At the r2SCAN+SOC level, Ag substituting for Au in BaMgAu2Ga [I-4m2] (1 in 10) shows an average DOS within approximately ±0.4 eV of the Fermi level of 0.502 states/eV per atom.

According to N12, C substituting for N (site 2 of 2) in Hf4ZnN3 [P63/mmc] (1 in 18) has an average DOS within approximately ±0.4 eV of the Fermi level of 0.370 states/eV per atom.

At the PBEsol level, a neutral As interstitial in SrRh6SiAs3 [P-6m2] (33-atom cell) shows an average DOS within approximately ±0.4 eV of the Fermi level of 0.446 states/eV per atom.

At the HSE06 level, monoclinic HfZr3Mo4Si4 [Pm, #6] shows an average DOS within approximately ±0.4 eV of the Fermi level of 0.344 states/eV per atom.

At the r2SCAN level, triclinic Ca3IrSn3 [P-1, #2] shows an average DOS within approximately ±0.4 eV of the Fermi level of 0.406 states/eV per atom.

At the WC level, monoclinic CaIn3Bi2 [C2/c, #15] shows an average DOS within approximately ±0.4 eV of the Fermi level of 0.407 states/eV per atom.

At the PBEsol level, As substituting for Sn (6-fold site) in Ni3Sn2 [C2/m] (1 in 12) shows an average DOS within approximately ±0.4 eV of the Fermi level of 0.578 states/eV per atom.

According to r2SCAN, monoclinic WNi4 [C2/m, #12] has an average DOS within approximately ±0.4 eV of the Fermi level of 1.119 states/eV per atom, a near-E_F spin polarization of -53.09 %, a modulus of rigidity (Hill average) of 58.21 GPa, a Young's modulus E in the Hill approximation of 160.5 GPa, a largest local magnetic moment (spin contribution) of 0.812 Bohr magnetons and a ν_VRH of 0.378. Experiment gives WNi4 (alloy, Fm-3m) a Young's modulus of 253 GPa (film, nanoindentation).

At the MS1 level, barium-site strontium in cubic BaAu4Bi [F-43m, #216] (dopant: Sr, 12.5%) shows an average DOS within approximately ±0.4 eV of the Fermi level of 0.320 states/eV per atom.

At the r2SCAN level, tetragonal Sc12TiIn3 [P4/mmm, #123] shows an average DOS within approximately ±0.4 eV of the Fermi level of 1.357 states/eV per atom.

At the r2SCAN level, Cd substituting for In in SrInB2O6 [R-3] (1 in 4) shows an average DOS within approximately ±0.4 eV of the Fermi level of 0.438 states/eV per atom.

According to HSE06, indium-site yttrium in L12 Pt3In (dopant: Y, 25%) has an average DOS within approximately ±0.4 eV of the Fermi level of 0.532 states/eV per atom.

According to OFR2, orthorhombic RuSnPb [Ima2, #46] has an average DOS within approximately ±0.4 eV of the Fermi level of 0.746 states/eV per atom and an energy of mixing ΔE_mix (reference states: RuSn2 and RuPb2, both in space group I4/mcm) of 17.39 meV atom⁻¹.

At the r2SCAN level, neutral cobalt on the germanium site (site 3 of 3) in rhombohedral ordered CoGe0.625Si0.375 [R3, #146] (32 atoms/cell) shows an average DOS within approximately ±0.4 eV of the Fermi level of 0.434 states/eV per atom, a near-E_F spin polarization of -25.44 %, a total spin moment per cell of 6.699 Bohr magnetons and a largest local magnetic moment (spin contribution) of 1.981 Bohr magnetons.

According to LDA, α′-Ag3In [Pm-3m] (remark: doubtful) has an average DOS within approximately ±0.4 eV of the Fermi level of 0.329 states/eV per atom.

According to LAK, P substituting for C (site 1 of 2) in Nb4GaC3 [P63/mmc] (16.7% P) has an average DOS within approximately ±0.4 eV of the Fermi level of 0.404 states/eV per atom.